{"formula": "Sb2FeGaO6", "sg": "R3", "xc": "PET-OMat-S (machine-learned potential)", "V/N [Å³/atom]": 13.4}
{"formula": "ordered Ge0.5Si0.5O2", "sg": "F-43m, cubic", "case": "pressurized to 1.5 GPa", "xc": "DFT (PBEsol)", "remark": "doubtful", "V/N [Å³/atom]": 18.6}
{"formula": "In3CuNi", "sg": "P3m1, trigonal", "case": "-1.5% [1-100] uniaxial strain", "xc": "DFT (PBEsol)", "V/N [Å³/atom]": 17.9}
{"formula": "ordered InGa0.5Al0.5O3", "sg": "P-6m2, hexagonal", "xc": "AM05", "V/N [Å³/atom]": 11.3}
{"formula": "Fe5PtNi4", "sg": "P4/mmm", "xc": "DFT (PBEsol)", "V/N [Å³/atom]": 11.4}
{"formula": "PtNiGe2", "sg": "P21/c", "case": "-2.4% uniaxial strain along [001]", "xc": "CHGNet 0.3.0 (machine-learned potential)", "V/N [Å³/atom]": 15.6}
{"formula": "SnCrTi", "sg": "Pnma, orthorhombic", "xc": "DFT (PBE)", "V/N [Å³/atom]": 17.2}
{"formula": "germanium", "xc": "DFT (PBE)", "V/N [Å³/atom]": 23.9, "expt.": "volume = 22.64 Å³/atom (298 K, diffraction)"}